DFT results

At the hybrid DFT (HSE06) level, SiO2 (Pna21) (+3.6% uniaxial strain along [001]) shows a calculated direct gap Eg,dir of 7.343 eV. In the lab, unstrained SiO2 (P42/mnm) shows an optical gap of 8.75 eV (single crystal, 290 K, optical absorption threshold). According to DFT (PBEsol), Sr2ScNbO6 (I4/m) has a calculated direct gap Eg,dir of 3.090 eV. According to HSE03, InAlO3 (R-3c, No. 167) has a calculated direct gap Eg,dir of 3.272 eV. At the GW (G₀W₀@PBE) level, rutile TiO2 (P42/mnm) (+0.75% biaxial strain in the (001) plane) shows a calculated direct gap Eg,dir of 3.273 eV. In experiments on unstrained TiO2 (rutile, P42/mnm), the smallest direct gap is 3.2 eV. According to rev-vdW-DF2, Sn5O6 (P21/c) (+3.6% uniaxial strain along [001], other dimensions held) has a calculated direct gap Eg,dir of 1.832 eV. At the hybrid DFT (HSE06) level, wurtzite InN (P63mc) shows a calculated direct gap Eg,dir of 0.679 eV. Measurements on it find a band gap of 0.69 eV (wurtzite, 298 K). At the hybrid DFT (HSE06) level, PbSi5N8 (Pm, No. 6) shows a calculated direct gap Eg,dir of 2.922 eV. At the DFT (r2SCAN) level, GeSc2Se2Te2 (I-4m2, No. 119) (+1% biaxial strain in the (001) plane) shows a calculated direct gap Eg,dir of 0.861 eV. According to DFT (PBEsol), GeSi6C7 (R3m, No. 160) (-0.5% uniaxial strain along [11-20]) has a calculated direct gap Eg,dir of 2.984 eV. At the HSE03 level, CuI (P3m1, No. 156) (+2% biaxial strain in the (0001) plane) shows a calculated direct gap Eg,dir of 2.755 eV. In the lab, unstrained CuI (sphalerite, F-43m) shows a band gap of 2.95 eV (298 K, direct). According to GW (G₀W₀@PBE), GaSrLiP2 (I-4m2, No. 119) (on the lattice of LiBaGaP2) has a calculated direct gap Eg,dir of 1.525 eV. According to hybrid DFT (HSE06), HfC (R3m, No. 160) has a calculated direct gap Eg,dir of 1.416 eV. At the DFT (PBE) level, LaNbO4 (P-4m2) shows a calculated direct gap Eg,dir of 2.021 eV. Measurements on LaNbO4 (monoclinic fergusonite, C2/c) find a band gap of 4.35 eV (powder, UV-vis diffuse reflectance). At the GW (G₀W₀@PBE) level, delafossite CuAlO2 (R-3m) shows a calculated direct gap Eg,dir of 3.545 eV. At the HSEsol level, TlCu2TaS4 (Ama2) (+2.4% biaxial strain in the (001) plane) shows a calculated direct gap Eg,dir of 2.779 eV. At the HSE06@PBE level, GaAlAsP (Pm) (-4.5% uniaxial strain along [010], other dimensions held) shows a calculated direct gap Eg,dir of 1.643 eV.